Simulation summary

With HSE06@PBE, we obtain for a sheet of ordered Sb2Se1.5Te1.5 (+3% in-plane biaxial strain) a calculated minimum direct band gap of 1.324 eV.
With PW91, we obtain for cubic Laves phase HfNi2 an average DOS within approximately ±0.2 eV of the Fermi level of 0.647 states/eV per atom.
With DFT (PBE), we obtain for MnFePtNi5 [Amm2, orthorhombic] an average DOS within approximately ±0.4 eV of the Fermi level of 0.817 states/eV per atom, a spin polarization around the Fermi energy of -27.64 % and a largest on-site spin moment of 3.438 Bohr magnetons.
With r2SCAN meta-GGA, we obtain for In6NP3Sb2 [P3m1] an average DOS within approximately ±0.4 eV of the Fermi level of 0.072 states/eV per atom.
With MACE-MPA-0 (machine-learned potential), we obtain for ordered Sr0.5Ca0.5RuO3 [I-42m, tetragonal] ((001) in-plane biaxial strain of -1.2%) a strain energy of 1.845 meV per atom and an average in-plane normal stress (+ tensile, − compressive) of -2.067 GPa.
With HSE06@PBE, we obtain for ordered Ge0.5Si0.5AsCl [C2, monoclinic] ((001) in-plane biaxial strain of +0.75%) a calculated energy gap of 1.49 eV.
Calculations on In3GaP2As2 [Pmm2] with GW (G₀W₀@PBE) yield a calculated energy gap of 0.70 eV.
With DFT (PBE), we obtain for tellurium [Pmc21, orthorhombic] a volume per atom of 33.3 Å³ per atom. When Te (P3121) is measured, the volume is 33.94 Å³/atom (diffraction).
Calculations on HfSn3O8 [C222, orthorhombic] with PBE0@PBE yield a calculated minimum direct band gap of 5.022 eV.
With GW (G₀W₀@PBE), we obtain for InTaO4 [Cmmm] (+2% biaxial strain in the (100) plane) a calculated minimum direct band gap of 3.703 eV.
Calculations on Cs4ClBr3 [Cmmm] (-1.5% biaxial strain in the (001) plane, other dimensions held) with PBE+D4 yield an electron band mass of 0.32 m₀.
Calculations on AuScF4 [R-3m, rhombohedral] with r2SCAN meta-GGA yield an electron band mass of 0.68 m₀.
Calculations on dihydrogen monoxide [P42nm, tetragonal] with rev-vdW-DF2 yield a volume per atom of 6.1 Å³ per atom. When H2O (R-3) is measured, the volume is 8.32 Å³/atom (diffraction).
With DFT (PBE), we obtain for PbSnSeTe [P4/mmm, tetragonal] ((001) in-plane biaxial strain of +2.4%) a volume per atom of 33.1 Å³ per atom.
Calculations on nickel monosilicide [Pmmn, orthorhombic] ((001)-plane biaxial strain: +1.5%, cell clamped out of plane) with DFT (PBEsol) yield an average DOS within approximately ±0.2 eV of the Fermi level of 0.301 states/eV per atom and a mean magnitude of the group velocity on the Fermi surface of 5.644 10⁵ m/s.
With DFT-LDA, we obtain for MnPd2 [Pnma] (+2% biaxial strain in the (001) plane) an average DOS within approximately ±0.4 eV of the Fermi level of 0.583 states/eV per atom and a largest on-site spin moment of 3.655 Bohr magnetons. Experiment gives unstrained MnPd2 (orthorhombic, Pnma) an ordered moment of 4 μB (powder, for Mn, sample with 32 at% Mn, neutron diffraction).